First-principles data

- GaMg₃La₄ (#166): HSE06 (remark: without LO-TO splitting) highest optical phonon frequency at Γ 204 1/cm
- CaMnCr4Se8 (F-43m), -1% uniaxial strain along [111]: HLE16 maximum local spin moment 4.520 Bohr magnetons
- Pb₂Tl₂KCs (#99): HSE06 Voigt–Reuss–Hill shear modulus 7.17 GPa, aggregate Young's modulus Y (VRH) 18.09 GPa, elastic constant C11 31.76 GPa, elastic constant C12 14.24 GPa, elastic constant C13 6.94 GPa, elastic constant C33 11.84 GPa
- ScK₂H₅ (#123): r2SCAN (remark: without LO-TO splitting) highest optical phonon frequency at Γ 1613 1/cm
- Bi₂Mg₂O₇ (#12): HSEsol (remark: doubtful) direction-averaged hole mass mh (harmonic mean) 1.331 m_e
- BiZnLiF₆ (#143): SevenNet-0 (machine-learned potential) elastic constant C44 26.34 GPa, Poisson's ratio νH in the Hill approximation 0.223, aggregate compressional wave velocity VP 3.020 km s⁻¹, polycrystalline transverse sound velocity 1.803 km s⁻¹, ΘD (elastic) 257.9 K
- Zn₂CdMg₂O₅ (#44): r2SCAN (remark: without LO-TO splitting) highest optical phonon frequency at Γ 635 1/cm
- alpha-tin(II) sulfide (#62), (010) in-plane biaxial strain of -3.6%: PBEsol (remark: doubtful: it relaxed to a cell whose proportions differ from the given one's by over 8%) average volume per atom 22.3 Å3/atom; vs experiment: unstrained SnS (Pnma): volume 24.54 Å³/atom (diffraction)
- RhNaS₂ (#166): LDA direction-averaged hole mass mh (harmonic mean) 1.158 m_e
- IrCoTa₂Zr₂Si₄ (#21): PBEsol frequency of the lowest Γ-point optical mode (negative values denote imaginary frequencies) 24.76 1/cm
- Zr2InAl (Cmmm): PBEsol calculated band gap Eg 0.00 eV
- PbCsCO₃F (#187): HSE06+BSE EB of the lowest-lying direct exciton 0.687 eV, EX (lowest bright state) 4.319 eV, 589 nm refractive index with excitonic contributions included 2.004